With PBEsol, we obtain for monoclinic BaPO$_3$ (space group P2$_1$/c) (uniaxial strain ε = -1.5% along [100]) a V/N of 17 Å³ per atom.
With MACE-MPA-0 (machine-learned potential), we obtain for monoclinic InGa$_3$AlSbAs$_4$ (space group Cm) a V/N of 26 Å³ per atom.
Calculations on tetragonal Co$_2$HfGa$_2$ (space group I4/mmm) with PBE yield a V/N of 15 Å³ per atom.
Calculations on cubic MnRhNiGe (space group F$\bar{4}$3m) with r2SCAN yield a V/N of 13 Å³ per atom.
With MACE-MPA-0 (machine-learned potential), we obtain for trigonal ZrSiC$_2$ (space group P3m1) a V/N of 13 Å³ per atom.
With PET-MAD-S 1.6 (machine-learned potential), we obtain for cubic spinel zinc gallate (uniaxial strain ε = +1.2% along [111]) a V/N of 10 Å³ per atom.
With PBEsol, we obtain for 3C-silicon carbide (space group F$\bar{4}$3m) ((111) biaxial strain, ε = -1%) a V/N of 10 Å³ per atom. Experimentally, unstrained SiC (F-43m) has a volume of 10.35 Å³/atom (diffraction).
Calculations on Na2WO4 (space group Fd-3m) with PET-MAD-S 1.6 (machine-learned potential) yield a V/N of 13 Å³ per atom. Experimentally, it has a volume of 13.59 Å³/atom (298 K, diffraction).
Calculations on tetragonal sodium aluminum hydride ((001) biaxial strain, ε = -1.5%) with PET-OMAD-S (machine-learned potential) yield a V/N of 11 Å³ per atom. Measurements on unstrained NaAlH4 (I41/a) find a volume of 11.92 Å³/atom (diffraction).
With rev-vdW-DF2, we obtain for wurtzite SiGe a V/N of 22 Å³ per atom.
With PBE+D3(BJ), we obtain for monoclinic CdHgCl$_2$Br$_2$ (space group P2$_1$/m) (uniaxial strain ε = -1.6% along [010]) a V/N of 28 Å³ per atom.
With PBE, we obtain for rhombohedral MnCo (space group R$\bar{3}$m) a V/N of 11 Å³ per atom.
With PBEsol, we obtain for trigonal YHfZr$_3$AlN$_2$ (space group P3m1) a V/N of 17 Å³ per atom.
With MACE-MPA-0 (machine-learned potential), we obtain for tetragonal Rb$_2$Sn$_2$H$_5$Br (space group P4/mmm) (P = 1 GPa) a V/N of 21 Å³ per atom.
With PBE, we obtain for tetragonal Er$_2$NiGa$_{12}$ (space group P4/nbm) a V/N of 18 Å³ per atom.
Calculations on monoclinic Ga$_5$AlP$_6$ (space group Pm) ((001) biaxial strain, ε = -1.5%) with GFN1-xTB (tight binding) yield a V/N of 22 Å³ per atom.
Calculations on YGa2AlN4 (space group Pm) (+1.6% uniaxial strain along [100]) with LDA yield a V/N of 13 Å³ per atom.
Calculations on K2PdCl4 (space group P4/mmm) with PBEsol yield a V/N of 29 Å³ per atom. In experiments on K2PdCl4 (P4/mmm), the volume is 28.77 Å³/atom (diffraction).
Calculations on monoclinic InAlSe$_3$ (space group Cm) with PBE+D3(BJ) yield a V/N of 24 Å³ per atom.
Calculations on lanarkite-type dilead molybdate (uniaxial strain ε = +1% along [100]) with optB88-vdW yield a V/N of 18 Å³ per atom. In experiments on unstrained Pb2MoO5 (C2/m), the volume is 17.19 Å³/atom (293 K, diffraction).
With PET-OMat-S (machine-learned potential), we obtain for rhombohedral Si$_6$C (space group R3m) (uniaxial strain ε = -0.75% along [11$\bar{2}$0]) a V/N of 17 Å³ per atom.
Calculations on ZrTi4N5 (space group R-3m) (+1.6% biaxial strain in the (0001) plane) with GFN1-xTB (tight binding) yield a V/N of 10 Å³ per atom.
Calculations on trigonal Tl$_2$Ga$_2$SSe$_3$ (space group P3m1) (P = 1 GPa) with PBE+D3(BJ) yield a V/N of 26 Å³ per atom.
Calculations on rhombohedral Ga$_3$Al$_2$Sb$_3$Bi$_2$ (space group R3m) with MACE-MPA-0 (machine-learned potential) yield a V/N of 31 Å³ per atom.
With PBE, we obtain for Ca2CuB2O6 (space group R-3m) (at 12 GPa) a V/N of 10 Å³ per atom.
With PBE, we obtain for tetragonal PZT 50/50 (space group P4mm) a V/N of 14 Å³ per atom.
Calculations on rhombohedral In$_2$SbBi (space group R3m) with MACE-MPA-0 (machine-learned potential) yield a V/N of 38 Å³ per atom.
With PET-MAD-S 1.6 (machine-learned potential), we obtain for hexagonal Be$_5$Sc (space group P6/mmm) ((0001) biaxial strain, ε = -1%) a V/N of 10 Å³ per atom.
With PET-MAD-S 1.6 (machine-learned potential), we obtain for hexagonal Sc$_2$Zn$_2$CP$_2$ (space group P$\bar{6}$m2) a V/N of 17 Å³ per atom.
Calculations on monoclinic BiPO$_5$ (space group Cc) with r²SCAN+D3(BJ)-ATM yield a V/N of 14 Å³ per atom.
Calculations on orthorhombic NbVN$_2$ (space group Ama2) with PBEsol yield a V/N of 9 Å³ per atom.
With PET-OMat-S (machine-learned potential), we obtain for CoNiGeSi (space group P4mm) (-3% biaxial strain in the (100) plane) a V/N of 12 Å³ per atom.